First-principles data

formula & symmetry & system & functional & remark & result & measured \\
\hline
hexagonal xenon & P6$_{3}$/mmc, #194 & - & EV93 & - & theoretical energy band gap 6.6 eV & Xe (Fm-3m): band gap = 9.28 eV (experimental value quoted from Haensel et al.) \\
rhombohedral VSeS & R$\bar{3}$m, #166 & lattice fixed to that of TaSeS & DFT-LDA & - & density of states within about 0.2 eV of the Fermi energy 0.560 states/eV per atom; spin polarisation of the electronic states near the Fermi level 36.82 %; max. atomic spin moment m$_{s}$ 1.053 μB & - \\
monoclinic AgAu & P2$_{1}$/m, #11 & - & DFT (PBEsol) & - & density of states within about 0.2 eV of the Fermi energy 0.260 states/eV per atom; avg. Fermi velocity v$_{F}$ 11.57 10⁵ m/s & - \\
tetragonal Pt$_{6}$TiAg & P4/mmm, #123 & - & PET-MAD-S 1.6 (machine-learned potential) & - & elastic stiffness constant C$_{44}$ 77.47 GPa; ν$_{VRH}$ 0.332; isotropic aggregate V$_{P}$ 3.989 km s⁻¹; transverse wave speed c$_{T}$ in a polycrystalline solid 1.999 km s⁻¹; Debye temperature (elastic) 268.6 K & - \\
BaBi2Ga2O7 & R32 & on the lattice of BaBi2Al2O7 & LAK & - & theoretical energy band gap 3.6 eV & - \\
tetragonal CuCaO$_{2}$ & P4/mmm, #123 & - & DFT (PBEsol) & - & formation energy per atom -1.9 eV atom⁻¹ & - \\
ReNb2WSe8 & Pmm2 & - & r²SCAN+D3(BJ) & - & ρ$_{calc}$ 7.822 g/cm³; nearest-neighbor distance averaged over all atoms 2.533 angstrom; lattice constant a 3.353 angstrom; lattice constant b 12.94 angstrom; unit-cell edge length c 5.811 angstrom; average nearest-neighbor distance at the 6-coordinate Re site 2.522 angstrom & - \\
orthorhombic Co$_{3}$FeB$_{4}$ & Pmm2, #25 & - & PBEsol+DMFT & - & theoretical energy band gap 0.0 eV & - \\
C4H6I2N2Zn & Cmcm & at 2 GPa & HSE06+D3(BJ) & doubtful & orientationally averaged effective hole mass (harmonic average) 0.804 m_0 & - \\
Ni7Au2 & P-31m & - & GAM & - & formation energy per atom 0.2 eV atom⁻¹ & - \\
tetragonal Ni$_{2}$CoGe & P4/mmm, #123 & - & WC & - & magnetization M 0.2 μB per atom & - \\
rhombohedral CdZnCaSeO$_{6}$ & R3, #146 & - & DFT (PBEsol) & - & lowest ω$_{opt}$(Γ) (< 0 if imaginary) 72.00 1/cm; 589 nm reflectivity 16.33 %; 589 nm refractive index 2.356; optical constant k at λ = 589 nm 0.016; 193 nm refractive index 2.326; optical constant k at λ = 193 nm 0.653 & - \\
Ca4SbBr5 & C2/m & +1.5% uniaxial strain along [010] & r2SCAN meta-GGA & - & average electron effective mass 0.50 m_0 & - \\
trigonal Al$_{5}$Ni & P$\bar{3}$m1, #164 & - & DFT (PBEsol) & - & elastic stiffness constant C$_{33}$ 174.2 GPa; elastic stiffness constant C$_{44}$ 34.92 GPa; ν$_{VRH}$ 0.333; isotropic aggregate V$_{P}$ 6.393 km s⁻¹; transverse wave speed c$_{T}$ in a polycrystalline solid 3.200 km s⁻¹; Debye temperature (elastic) 435.1 K & - \\
monoclinic C$_{5}$H$_{4}$Cl$_{2}$OS$_{2}$ & C2/c, #15 & lattice fixed to that of C$_{5}$H$_{4}$Br$_{2}$OS$_{2}$ & DD-r²SCANH+SOC & - & theoretical energy band gap 5.7 eV & - \\
chalcopyrite cadmium germanium diphosphide & I$\bar{4}$2d, #122 & - & HSE06 hybrid DFT & - & theoretical E$_{g}$ (direct) 1.724 eV; median of the energy distribution of optical transitions 4.858 eV & band gap = 1.72 eV (chalcopyrite) \\
orthorhombic Ni$_{6}$PdFe$_{5}$ & Cmmm, #65 & -1.5% strain applied along the [100] axis & r2SCAN meta-GGA & - & theoretical energy band gap 0.0 eV & - \\
cubic GaCo$_{6}$MgC$_{2}$ & Fm$\bar{3}$m, #225 & - & DFT-LDA & - & density of states within about 0.2 eV of the Fermi energy 0.830 states/eV per atom; max. atomic spin moment m$_{s}$ 0.000 μB & - \\
BeHg4Se5 & I-4 & -1.6% biaxial strain in the (100) plane & r2SCAN meta-GGA & - & unit-cell edge length c 5.898 angstrom; ρ$_{calc}$ 7.642 g/cm³; nearest-neighbor distance averaged over all atoms 2.450 angstrom; shortest Be nearest-neighbour distance 2.243 angstrom; longest Be bond length in the first coordination shell 2.250 angstrom; lattice strain perpendicular to the (100) planes 2.030 % & - \\
monoclinic GaAl$_{2}$Cr$_{6}$B$_{6}$ & C2/m, #12 & ε$_{biax}$ = +2% in the (100) plane & r2SCAN meta-GGA & - & density of states within about 0.4 eV of the Fermi energy 0.618 states/eV per atom; E$_{strain}$ 12.14 meV per atom; average of the two in-plane principal stresses (tension taken as positive) 10.08 GPa & - \\
ZrPd2PtSi4 & Pm & on the lattice of ZrPd2NiSi4 & DFT (PBEsol) & - & density of states within about 0.2 eV of the Fermi energy 0.361 states/eV per atom & - \\
tetragonal Ga$_{2}$CuLiTe$_{4}$ & I$\bar{4}$2m, #121 & - & r2SCAN meta-GGA & - & formation energy per atom -0.5 eV atom⁻¹ & - \\
orthorhombic ZnCaSrS$_{3}$ & Cmcm, #63 & - & PET-MAD-S 1.6 (machine-learned potential) & - & formation energy per atom -1.9 eV atom⁻¹ & - \\
triclinic C$_{5}$H$_{4}$N$_{2}$O$_{3}$Se$_{2}$ & P$\bar{1}$, #2 & at p = 2 GPa & evGW0@PBEsol & - & theoretical E$_{g}$ (direct) 4.181 eV & - \\
Pt6Mn5Al & C2/m & - & r2SCAN meta-GGA & not the ground state & density of states within about 0.4 eV of the Fermi energy 0.457 states/eV per atom; spin polarisation of the electronic states near the Fermi level -17.09 %; max. atomic spin moment m$_{s}$ 4.107 μB & - \\
MgIn2HfO6 & R-3 & - & SevenNet-l3i5 (machine-learned potential) & - & V/N 13 Å^3/atom & - \\
LaOsSbO6 & P312 & - & CHGNet 0.3.0 (machine-learned potential) & - & elastic stiffness constant C$_{44}$ 27.86 GPa; ν$_{VRH}$ 0.379; isotropic aggregate V$_{P}$ 4.215 km s⁻¹; transverse wave speed c$_{T}$ in a polycrystalline solid 1.858 km s⁻¹; Debye temperature (elastic) 257.6 K & - \\
monoclinic Ga$_{2}$Tl$_{2}$S$_{3}$Te & Pm, #6 & - & r2SCAN meta-GGA & - & ρ$_{calc}$ 6.184 g/cm³; nearest-neighbor distance averaged over all atoms 2.498 angstrom; lattice constant a 5.035 angstrom; lattice constant b 3.949 angstrom; unit-cell edge length c 10.43 angstrom; β angle of the conventional unit cell 91.31 deg & - \\
trigonal TiAg$_{2}$N$_{2}$ & P$\bar{3}$m1, #164 & - & r2SCAN meta-GGA & - & V/N 12 Å^3/atom & - \\
tetragonal Al$_{5}$Rh$_{4}$Ti & P4/mmm, #123 & - & mTASK & - & density of states within about 0.2 eV of the Fermi energy 0.275 states/eV per atom & - \\
tetragonal In$_{4}$C$_{2}$SSe & I$\bar{4}$, #82 & - & r2SCAN meta-GGA & - & orientationally averaged effective hole mass (harmonic average) 0.178 m_0; G$_{H}$ 38.43 GPa; VRH Young's modulus 100.0 GPa; elastic stiffness constant C$_{11}$ 119.8 GPa; elastic stiffness constant C$_{12}$ 66.02 GPa & - \\
hawleyite (cadmium monosulfide) & - & shear strain of +0.75% between the [110] and [001] directions & DFT-LDA & - & orientationally averaged effective hole mass (harmonic average) 0.245 m_0; E$_{strain}$ 0.114 meV per atom; shear stress τ 0.202 GPa & unstrained CdS (P63mc): hole mass = 0.8 m_e (density-of-states) \\